First-principles data

[r2SCAN] MnNi4Zn5 (P4/mmm): incompressibility = 139 GPa
[r2SCAN+rVV10] Sr3Zn2As4 (C2/m): incompressibility = 54 GPa
[r2SCAN] orthorhombic LaGaO3 (Pnma): incompressibility = 180 GPa [observed: bulk modulus 172 GPa (isothermal equation of state from diffraction to 2.2 GPa)]
[r2SCAN] Hf6MnIn2 (P-62m): incompressibility = 105 GPa
[r2SCAN] Ca3Tl (Fm-3m): incompressibility = 24 GPa
[r2SCAN] CrPt4CuGa2 (P4/mmm): incompressibility = 204 GPa
[r2SCAN] La2Ir2Ge (C2/c): incompressibility = 109 GPa
[r2SCAN] TiNiSi-type LaPdSn: incompressibility = 81 GPa